First-principles data

Q: What does r2SCAN meta-GGA give for Lu2IrAl3 [P63/mmc]?
A: The atomic volume is 18.1 Å³/atom.

Task: estimate the GGA-PBE result for K2AgVSe4 [Fddd].
Answer: atomic volume 30.7 Å³/atom
Measurements on it find a volume of 28.67 Å³/atom (diffraction).

Task: estimate the r2SCAN+U result for CoLaO6SrTi [R-3, #148].
Answer: atomic volume 11.4 Å³/atom

Task: estimate the r2SCAN+U result for NaCo3O6·2H2O [C2/m, #12].
Answer: atomic volume 8.9 Å³/atom

Q: What does r2SCAN meta-GGA give for CsLiMoO4 [F-43m, #216]?
A: The atomic volume is 21.3 Å³/atom.

Q: What does r2SCAN meta-GGA give for AlMnRu [P3m1, #156]?
A: The atomic volume is 13.4 Å³/atom.

Task: estimate the rev-vdW-DF2 result for Cl2NTi2 MXene.
Answer: atomic volume 15.1 Å³/atom

Task: estimate the r2SCAN meta-GGA result for CSi3Tm5 [P63/mcm, #193].
Answer: atomic volume 20.8 Å³/atom

Q: What does r2SCAN+U give for CoTiAs2O6 [R3]?
A: The atomic volume is 14.2 Å³/atom.

Q: What does r2SCAN meta-GGA give for CaGe3NiTm [Pmmn, #59]?
A: The atomic volume is 19.4 Å³/atom.

Task: estimate the r2SCAN meta-GGA result for CrTe2 [Fd-3m, #227].
Answer: atomic volume 27.4 Å³/atom

Q: What does r2SCAN meta-GGA give for delafossite AgNiO2 [R-3m, #166]?
A: The atomic volume is 11.3 Å³/atom.
In experiments on AgNiO2 (R-3m), the volume is 11.45 Å³/atom (diffraction).

Q: What does GGA-PBE give for OSeZr [Pnma, #62]?
A: The atomic volume is 16.8 Å³/atom.

Task: estimate the GGA-PBE result for F6H3LiMg [R-3m, #166].
Answer: atomic volume 12.0 Å³/atom

Task: estimate the r2SCAN meta-GGA result for Hf2Os3Si [P63/mmc, #194].
Answer: atomic volume 16.0 Å³/atom

Q: What does r2SCAN meta-GGA give for OTa [Fm-3m, #225]?
A: The atomic volume is 11.1 Å³/atom.
In experiments on it, the volume is 10.81 Å³/atom (diffraction).

Task: estimate the optB86b-vdW result for Ba3Cl2Lu2O5 [I4/mmm, #139].
Answer: atomic volume 19.4 Å³/atom

Q: What does r2SCAN meta-GGA give for Mn2Se4Zn [I-4, #82]?
A: The atomic volume is 24.5 Å³/atom.

Q: What does r2SCAN meta-GGA give for CsH2P [Amm2, #38]?
A: The atomic volume is 22.5 Å³/atom.

Task: estimate the r2SCAN+U result for FeO4Rh [Cmmm, #65].
Answer: atomic volume 10.4 Å³/atom

Q: What does r2SCAN+U give for Mn3Fe2F12 [R-3c]?
A: The atomic volume is 19.2 Å³/atom.

Q: What does r2SCAN meta-GGA give for O12WY6 [R-3, #148]?
A: The atomic volume is 13.5 Å³/atom.
In the lab, O12WY6 (R-3) shows a volume of 13.45 Å³/atom (diffraction).

Q: What does r2SCAN+rVV10 give for Sn2OF2 [C2/m]?
A: The atomic volume is 18.0 Å³/atom.
In experiments on Sn2OF2 (C2/m), the volume is 18.87 Å³/atom (diffraction).

Task: estimate the r2SCAN+rVV10 result for AgAl2LiS4 [I-4, #82].
Answer: atomic volume 20.3 Å³/atom